Computed values

formula, space group, system, observed, functional, result
S3Sc2, Fddd, Pd_Sc center, -, "the study of a defect (r2SCAN, along one configuration coordinate)", defect luminescence FWHM at 300 K 0.39 eV; defect Huang-Rhys factor S 13.1
DyGa3, R-3m, -, DyGa3 (Pm-3m): volume 19.48 Å³/atom (diffraction), DFT-r2SCAN, atomic volume 19 Å^3/atom
As3Ca2CoNi2, Immm, -, -, DFT-r2SCAN, computed bandgap energy 0.0 eV
CuO12Sr4W2Zn, P4/m, -, -, DFT-r2SCAN, atomic volume 12 Å^3/atom
SrAgTeF, P4/nmm, -, -, G0W0 with spin-orbit coupling, computed bandgap energy 2.4 eV
Zr5Sb3As, P63/mcm, -, -, DFT-r2SCAN, computed bandgap energy 0.0 eV
Ga3AsTeSe2, Cm, -, -, r2SCAN+rVV10, shear modulus G 28 GPa; elastic modulus (E) 70 GPa
CdMgO2, R-3m, -, -, DFT-r2SCAN, energy separation to the next conduction band at the CBM 4.78 eV; minimum VB1–VB2 splitting over states near the VBM 0.00 eV; smallest principal effective mass of holes 0.78 m_0; largest principal effective mass of holes 2.10 m_0; energy separation between the VBM and the opposite-spin valence band edge 0.00 eV; splitting between the top two valence bands at the VBM 1.23 eV
alpha-Bi2O3, P21/c, -, "bulk modulus 85.4 GPa (alpha, monoclinic, powder, 300 K, high-pressure synchrotron XRD)", DFT-r2SCAN, bulk elastic modulus 54 GPa
IrO6W, P21/c, -, -, DFT-r2SCAN, maximum local magnetic moment 0.62 Bohr magnetons; saturation magnetization 0.00 T; modulus of the electron spin polarization P(E_F) 0.00 %; ferromagnetic stabilization energy relative to the lowest competing magnetic order -84 meV per magnetic atom
NaNd2O6Os, P21/c, -, -, r2SCAN+rVV10, ΔH_f -2.7 eV atom⁻¹
AuIn3O6, P-1, -, -, DFT-r2SCAN, ΔH_f -1.4 eV atom⁻¹
Bi2InS4, R-3m, -, -, r2SCAN+rVV10, atomic volume 25 Å^3/atom
Gd3BiO3, C2/m, -, -, DFT-r2SCAN, mass density 8.81 g/cm^3; energy relative to competing phases 8 meV per atom; cohesive energy per atom 6.23 eV atom⁻¹
B20 AlPt, P213, -, "band gap 0 eV (a metal, no gap)", DFT-HSE06, computed bandgap energy 0.0 eV
CdScSn, I4/mmm, -, -, r2SCAN+rVV10, ΔH_f -0.5 eV atom⁻¹